Computed values

compound	symmetry	functional	remark	formation energy [eV/atom]	measured
NbSiC2	P3m1	PET-OMat-S (machine-learned potential)	-	0.1	-
Cd₂N₂Zn	I4/mmm	PET-MAD-S 1.6 (machine-learned potential)	-	0.3	-
Ge₂Pt	Pnnm	DFT-r2SCAN	doubtful: it includes the strain energy of another functional's geometry	-0.3	-
ilmenite-type MgO₃Sn	R3̄	DFT (LDA)	-	-2.5	-
MgNbC2	P4/mmm	DFT-PBEsol	-	0.2	-
B₅InN₆	R32	DFT (LDA)	doubtful: it includes the strain energy of another functional's geometry	-1.0	-
Cu₃Se₂	P4mm	PET-OMat-S (machine-learned potential)	-	-0.1	Cu3Se2 (P-421m): formation enthalpy = -94.6 kJ/mol (powder, 298.15 K, EMF)
Ag₃PS₄	Pmn2₁	DFT-PBEsol	-	-0.2	-
GaIn₅Sb₆	C2/m	PET-OMat-S (machine-learned potential)	-	0.0	-
NaSeTeY	R3m	PET-MAD-S 1.6 (machine-learned potential)	-	-1.8	-
O₃VY	Pm3̄m	DFT-PBE	doubtful: it includes the strain energy of another functional's geometry	-2.7	-
Cs₂F₁₀OV₂	P2/c	PBE+U	-	-3.0	-
PbPdS₂	Imma	PW91	-	-0.4	-
HfTi₈	Amm2	DFT-PBEsol	-	0.0	-
Pb4Al2TaNbO12	I4/mmm	DFT-PBE	-	-2.1	-
AgAu₃Cu₄Sn₄	Amm2	DFT-PBE	doubtful: it includes the strain energy of another functional's geometry	0.0	-
wurtzite CdS	-	DFT-PBE	-	-0.6	formation enthalpy = -144 kJ/mol (298 K)
CdMgO₆Zn₄	Cm	DFT-r2SCAN	doubtful: it includes the strain energy of another functional's geometry	-1.7	-
Ga₃InP₄	P4̄m2	PET-OMat-S+D3(BJ) (machine-learned potential)	-	-0.3	-
HfMoO₄	P2₁	DFT-r2SCAN	-	-2.8	-
Ga₂SSe	P6̄m2	PBE+D3	doubtful: it includes the strain energy of another functional's geometry	-0.7	-
RuCoNiAl6	P3m1	DFT-PBEsol	-	-0.3	-
Ge₃Ni₈Si	P6̄m2	DFT-r2SCAN	-	-0.3	-
N₅Nb₄Ti	I4/mmm	MACE-MPA-0 (machine-learned potential)	-	-1.1	-
AlBGaN₃	P3m1	r²SCAN+rVV10	-	-0.9	-
HfN₄Ti₂Zr	P2/m	DFT-PBE	-	-1.7	-
B₃Ru₂	P6₃/mmc	MACE-MPA-0 (machine-learned potential)	-	-0.3	-
Fe₅InY₅	Cmcm	DFT-PBE	-	-0.1	-
TaNbMo4P6	Cm	PET-OMAD-S (machine-learned potential)	-	-0.8	-
HfSe₂Te₂W	P2/m	MACE-MPA-0 (machine-learned potential)	-	-0.5	-
Al2NP	P3m1	DFT-PBE	-	-0.7	-
ScAl4BN6	P3m1	MACE-MPA-0 (machine-learned potential)	-	-1.2	-